Calculated properties

1. B6Sr [Pm-3m]: PBEsol lowest Γ-point phonon frequency excluding acoustic modes (imaginary reported as negative) 160.5 cm^-1
2. Fe3Ni3Se8 [C2/m]: MACE-MPA-0 (machine-learned potential) E_form -0.2 eV/atom
3. BaO4Se [F-43m], with the lattice vectors of BaSO4: LDA calculated bandgap energy 3.5 eV
4. BaCaHf2O6 [P4/mmm], with the lattice vectors of SrCaHf2O6: HSE06@PBE calculated bandgap energy 5.5 eV
5. AlCuP2Zn [Pmmm]: LDA E_form 0.1 eV/atom
6. PbSe, free-standing 2D crystal, biaxial in-plane strain ε = +2.4%: optB88-vdW hole effective mass (harmonic mean over directions) 0.175 m0, ΔE vs. the undeformed cell 12.43 meV atom⁻¹, average in-plane stress (tensile positive) 1.572 N/m
7. VMo4Si10 [I4/mmm], at 2.5 GPa: PBEsol electronic DOS in a window of about ±0.4 eV centered on the Fermi energy 0.202 states/eV per atom
8. Al6NP5 [C222]: SevenNet-0 (machine-learned potential) mean atomic volume 19 Å³ per atom
9. Cd2SeTe [Pmn21], shear strain of +2.25% between the [001] and [100] directions: HSE06@PBE calculated E_g^dir 1.024 eV
10. cubic perovskite O3SnSr: PBEsol (remark: doubtful) hole effective mass (harmonic mean over directions) 0.986 m0
11. Ba2O6SnTi [P4/mmm], (110) in-plane biaxial strain of +1%: PBEsol cell parameter a 4.064 Å, unit cell dimension c 8.157 Å, crystallographic density D_x 6.621 g/cm3, nearest-neighbor distance averaged over all atoms 2.170 Å, shortest bond length from Ba to its first coordination sphere 2.831 Å, longest Ba bond length in the first coordination shell 2.927 Å
12. sinoite (N2OSi2), (010) in-plane biaxial strain of -1%: PBEsol mean atomic volume 12 Å³ per atom; vs measured: unstrained N2OSi2 (Cmc21): volume = 11.76 Å³/atom (diffraction)
13. BiFeO3 [R3m], at 16 GPa: LDA+U total magnetic moment per atom 0.9 μB/atom; vs measured: BiFeO3 (perovskite): saturation moment per atom = 0.01 μB (in a saturating field, 5 K, weak ferromagnetism of canted antiferromagnet, epitaxial film, SQUID magnetometry)
14. BrOV, free-standing 2D crystal, biaxial in-plane strain ε = +2%: revPBE work function 5.1 eV
15. GaLa2O6Sc [Fm-3m], at 10 GPa: MACE-MPA-0 (machine-learned potential) mean atomic volume 12 Å³ per atom
16. RhRu2 [Cmcm], -0.8% uniaxial deformation along [100]: PET-OMat-S (machine-learned potential) ΔE vs. the undeformed cell 1.155 meV atom⁻¹, σ_uniaxial (tensile > 0) -3.393 GPa
17. Mn3Ir [P63/mmc]: PBEsol electronic DOS in a window of about ±0.2 eV centered on the Fermi energy 1.100 states/eV per atom
18. Co3Cu2 [C2/m], (100) in-plane biaxial strain of +1.6%: PBEsol cell parameter a 7.901 Å, unit-cell parameter b 3.553 Å, unit cell dimension c 5.650 Å, crystallographic density D_x 9.183 g/cm3, nearest-neighbor distance averaged over all atoms 2.437 Å, shortest bond length from Co to its first coordination sphere 2.402 Å
19. trigonal Se [P3221], +0.8% uniaxial deformation along [11-20]: PBE+D3(BJ) calculated E_g^dir 0.522 eV; vs measured: unstrained Se (P3221): smallest direct gap = 1.95 eV (at an unstated temperature)
20. Cd5HgS5Se [P31m]: PET-OMat-S (machine-learned potential) elastic stiffness c44 14.44 GPa, VRH Poisson's ratio 0.354, longitudinal acoustic velocity (polycrystalline average) 3.753 km s⁻¹, v_t (polycrystal) 1.786 km s⁻¹, θ_D from the mean sound velocity 199.6 K
21. WTi3Se5Te3 [P3m1], at 2 GPa: rVV10 cell parameter a 3.527 Å, unit cell dimension c 25.87 Å, crystallographic density D_x 6.583 g/cm3, nearest-neighbor distance averaged over all atoms 2.652 Å, shortest bond length from Se to its first coordination sphere 2.589 Å, longest Se bond length in the first coordination shell 2.603 Å
22. CdCu3O4 [Pm], (001) in-plane biaxial strain of +3.6%: r²SCAN (remark: doubtful: it includes the strain energy of another functional's geometry) ΔE vs. the undeformed cell 8.521 meV atom⁻¹
23. CuAu-ordered GaInP2: LDA (remark: doubtful: it includes the strain energy of another functional's geometry) E_form -0.3 eV/atom
24. Ba2F3H3Na2 [P-4m2], at 3 GPa: PBEsol hole effective mass (harmonic mean over directions) 1.647 m0
25. Br2CsIPb [P4/mmm], +0.8% uniaxial deformation along [110]: PBEsol cell parameter a 5.888 Å, unit cell dimension c 6.281 Å, crystallographic density D_x 4.780 g/cm3, nearest-neighbor distance averaged over all atoms 3.222 Å, shortest bond length from I to its first coordination sphere 3.141 Å, longest I bond length in the first coordination shell 3.141 Å
26. cubic CaO3Zr [Pm-3m], optimized from a Cmmm geometry: vdW-DF-cx relative energy vs. the Pm-3m polymorph 0.00 meV atom⁻¹
27. Cs4ClBr3 [Cmmm], -1.5% biaxial strain in the (001) plane, other dimensions held: PBE nearest-neighbor distance averaged over all atoms 3.695 Å, shortest bond length from Cl to its first coordination sphere 3.676 Å, longest Cl bond length in the first coordination shell 3.676 Å
28. CCaMnO4 [Ccc2]: r²SCAN highest spin moment of any atom 4.350 μB
29. Co6Ge4HfSi2 [P-6m2]: MACE-MPA-0 (machine-learned potential) E_form -0.4 eV/atom
30. IrO4Pt [Pmmm], (001) in-plane biaxial strain of -1%: PBE cell parameter a 3.181 Å, unit-cell parameter b 6.375 Å, unit cell dimension c 6.494 Å, crystallographic density D_x 11.38 g/cm3, nearest-neighbor distance averaged over all atoms 1.983 Å, shortest bond length from Pt to its first coordination sphere 1.980 Å
31. Na2O3Si [Cmc21]: TPSS calculated E_g^dir 4.699 eV
32. O5V2 [C2/m]: PBE+U (remark: doubtful: it relaxed to a cell whose proportions differ from the given one's by over 8%) electron band mass 3.07 m0